DFT results

Crystal  Space group  Case  lab value  Method  Volume per atom [Å³ per atom]
Zr4Co4BiSb3  P-43m  -  -  DFT-PBE  19.2
rhombohedral Ba2BiTaO6  -  -  -  PET-OMAD-S (machine-learned potential)  15.6
beta-NiAl  -  -  volume 11.96 Å³/atom (diffraction)  DFT-PBEsol  11.8
C14 HfFe2  P63/mmc  +1.5% uniaxial strain along [0001]  -  DFT-PBE  14.2
Cd4SeTe3  C2/m  -  -  PET-OMAD-S (machine-learned potential)  25.9
Pd3NiGe4  Pm  -  -  PET-OMat-S (machine-learned potential)  15.9
WC-type NbN  -  at 3 GPa  NbN (P-6m2) at ambient pressure: volume 10.44 Å³/atom (diffraction)  PET-OMAD-S (machine-learned potential)  10.6
ZrSn4S8Se2  P3m1  +0.5% biaxial strain in the (0001) plane  -  PBE+D3(BJ)  23.1